First-principles data

vdW-DF-cx run on (110)-oriented orthorhombic cadmium stannate surface, 9.7 Å thick film (remark: doubtful: it includes the strain energy of another functional's geometry) finished: surface energy σ = 1.4 J m-2
HSE06 run on PdAu4In, (100) film, thickness t ≈ 9 Å (ordered-cell indices), Ni substitution at the outermost Au sites finished: total magnetic moment per atom = 0.3 Bohr magnetons per atom
SevenNet-l3i5 (machine-learned potential) run on KInF3 (R-3) finished: Hill shear modulus = 10.63 GPa, Young's modulus (Voigt–Reuss–Hill average) = 28.47 GPa, stiffness matrix element C11 = 50.45 GPa, stiffness matrix element C12 = 28.17 GPa, stiffness matrix element C13 = 19.83 GPa, stiffness matrix element C33 = 36.82 GPa
DD-RSH-CAM run on zircon-type LuVO4 (I41/amd) finished: theoretical maximum gap around the Fermi energy = 6.073 eV, theoretical energy separation between the highest filled and lowest empty states = 6.073 eV; vs observed: band gap = 3.87 eV (luminescence excitation spectra)